{"compound": "orthorhombic FeGaIn", "space_group": "Pmmm, #47", "system": "FM state", "method": "OFR2", "near-Fermi-level density of states (DOS, window half-width ≈ 0.4 eV) [states/eV per atom]": 0.655, "spin polarization near the Fermi level [%]": -17.76, "maximum local spin moment [μB]": 1.317}
{"compound": "trigonal PdNi2InSb", "space_group": "P3m1, #156", "system": "ε_biax = +1% in the (0001) plane", "method": "PBEsol", "volume [A^3/atom]": 16.3}
{"compound": "monoclinic HfZr3S3Se5", "space_group": "Cm, #8", "method": "HSE06+D3(BJ)", "calculated band gap [eV]": 1.14}
{"compound": "tetragonal Cs2K2Mg4Sb3As", "space_group": "I4mm, #107", "method": "HSE06", "volume [A^3/atom]": 33.7}
{"compound": "SiMnSe4", "space_group": "C2/m", "system": "+0.5% biaxial strain in the (100) plane", "method": "HSE12s", "maximum local spin moment [μB]": 4.021}
{"compound": "orthorhombic MnSnSb2O8", "space_group": "Cmmm, #65", "method": "r²SCAN+rVV10", "remark": "not the ground state", "net magnetic moment μ [μB per atom]": 0.41}
{"compound": "cubic Rb3TaS4", "space_group": "I-43m, #217", "method": "HSE06", "calculated band gap [eV]": 3.60}
{"compound": "tetragonal Pt5CuP", "space_group": "P4/mmm, #123", "system": "ε_biax = +1.5% in the (001) plane", "method": "PBEsol", "near-Fermi-level density of states (DOS, window half-width ≈ 0.2 eV) [states/eV per atom]": 0.821, "E(ε) − E(0) [meV/atom]": 6.621, "average of the two in-plane principal stresses (tension taken as positive) [GPa]": 4.681}
{"compound": "Ag2CdSiSe2Te2", "space_group": "Fmm2", "system": "+2% biaxial strain in the (001) plane", "method": "HSE06", "volume [A^3/atom]": 29.1}
{"compound": "δ′-NbN", "space_group": "P6_3/mmc, #194", "system": "uniaxially strained by +1.5% along [11-20]", "expt.": "unstrained NbN (Fm-3m): band gap 0 eV (a metal, no gap)", "method": "r2SCAN", "calculated band gap [eV]": 0.00}
{"compound": "wolframite-type MgMoO4", "space_group": "P2/c, #13", "expt.": "MgMoO4 (C2/m): optical gap 4.97 eV (the energy at which the edge's Urbach tails converge, from 100 to 500 K, by optical absorption, on a single crystal)", "method": "HSE06", "calculated lowest direct band-gap energy E_dir [eV]": 3.927}
{"compound": "monoclinic MoSnS2Se2", "space_group": "C2/m, #12", "system": "at the lattice parameters of HfSnS2Se2", "method": "rVV10", "near-Fermi-level density of states (DOS, window half-width ≈ 0.2 eV) [states/eV per atom]": 0.425, "arithmetic mean of the Voigt and Reuss shear moduli [GPa]": 14.72, "E_VRH [GPa]": 35.55, "Poisson's ratio (Hill)": 0.207}